Simulation summary

Crystal, Symmetry, System, Method, Remark, Theoretical min. direct gap [eV], expt.
GeBiSb₃S₇, "P3m1, No. 156", at 2 GPa, DFT-LDA, -, 0.175, -
H₃OCl, -, free-standing 2D crystal, hybrid DFT (HSE06), -, 7.325, -
ordered Ge₀.₃₇₅Si₀.₆₂₅, "P3m1, No. 156", "-1.5% biaxial strain in the (0001) plane, other dimensions held", GW (G0W0@PBE), -, 1.409, -
BaPbZr2O6, P4/mmm, -, mBJ, -, 4.513, -
ordered SbTe₀.₅Se₀.₅, "P3m1, No. 156", -, hybrid DFT (HSE06), -, 0.231, -
BaSrTi₂O₆ (BST 50/50), "Amm2, No. 38", -0.5% uniaxial strain along [100], rev-vdW-DF2, -, 2.375, "BaSrTi2O6 (alloy, Pm-3m): smallest direct gap = 3.96 eV (film, optical transmittance)"
rutile-type ferrous fluoride, -, +3.38% shear strain between [110] and [001], DFT (PBEsol), -, 0.199, -
cubic BaZrO3, Pm-3m, on the lattice of PbZrO3, GW (G0W0@PBE), -, 4.893, "unstrained BaZrO3 (cubic perovskite, Pm-3m): smallest direct gap = 4.86 eV (UV-visible transmittance)"
NaLaZr₂O₆, "Amm2, No. 38", on the lattice of NaLaTi2O6, DFT (PBEsol), -, 3.136, -
Ge3Si3N8, R3, "-3.6% uniaxial strain along [0001], other dimensions held", HSE06@PBE, -, 4.871, -
InGaAl2O6, R3, -1.2% biaxial strain in the (10-10) plane, DFT (PBEsol), -, 3.468, -
HfCl₄ (hafnium(IV) chloride), "P2/c, No. 13", -, HSE06@PBE, -, 5.486, -
BaAl2ZrO6, Imm2, -, HSE06@PBE, -, 5.249, -
B6N5P, P-6m2, at 2 GPa, PBE0, -, 0.911, -
ordered AlP₀.₂₅As₀.₇₅, "R3m, No. 160", -, GW (G0W0@PBE), "doubtful: the k-mesh, or the interpolation on it, may be too coarse", 2.937, -
KBe₂BO₃F₂, "R32, No. 155", -, HSE06@PBE, -, 8.035, optical gap = 8.45 eV (UV absorption edge)
RbH (rubidium hydride), "Fm3̄m, No. 225", on the lattice of CsH, hybrid DFT (HSE06), -, 3.591, "unstrained RbH (Fm-3m): band gap = 4.91 eV (powder, optical transmission)"
ScGaMgO₄, "R3m, No. 160", +1.5% biaxial strain in the (10-10) plane, DFT (PBE), -, 2.997, -
GaScO₃, "R3̄, No. 148", +1.5% uniaxial strain along [11-20], B3LYP, -, 6.529, -
rock-salt CaS, Fm-3m, -, PBE+D3, -, 3.400, smallest direct gap = 5.3 eV
RbKH4N2, Pm, "+1.5% uniaxial strain along [100], other dimensions held", hybrid DFT (HSE06), -, 3.698, -
rutile hafnium dioxide, -, -, PBE0@PBE, -, 6.603, "HfO2 (monoclinic, P21/c): smallest direct gap = 5.61 eV (powder, 300 K, diffuse reflectance)"
cubic perovskite barium titanium oxide, -, -, WC, -, 1.923, "band gap = 3.41 eV (thermal gap from high-temperature equilibrium conductivity (above 600 C), conductivity minimum vs PO2)"
3C-SiC, F-43m, +1.5% biaxial strain in the (001) plane, PBE+D3, -, 4.503, "unstrained SiC (3C, F-43m): smallest direct gap = 5.8 eV (X5v-X1c critical point transition, assigned with band calculation, reflectivity)"
LaCuS₂, "P2₁/c, No. 14", -2% uniaxial strain along [010], MS2, -, 1.498, -
galena (lead sulphide), -, -, GW (G0W0@PBE), -, 0.517, "smallest direct gap = 0.41 eV (rocksalt, 300 K, direct)"
HfSi₃O₈, "P2/m, No. 10", -, DFT (PBE), -, 1.764, -
ordered In₀.₅Ga₀.₅N, "P3m1, No. 156", -, GW (G0W0@PBE), -, 0.540, "In0.5Ga0.5N (alloy, wurtzite, P63mc): band gap = 1.75 eV (film, 295 K, optical absorption)"
AgCu₇O₄, "R3̄m, No. 166", "-4.5% uniaxial strain along [1-100], other dimensions held", DFT (PBE), -, 0.370, -
W4S5Se3, Pm, +3% biaxial strain in the (001) plane, HSE06@PBE, -, 1.597, -
CuInF4, C2/m, "-2.4% biaxial strain in the (001) plane, other dimensions held", DFT (r2SCAN), doubtful: the gap is so narrow that the bands may be crossed or inverted, 0.153, -
HfSnO4, Cmmm, -, hybrid DFT (HSE06), -, 4.048, -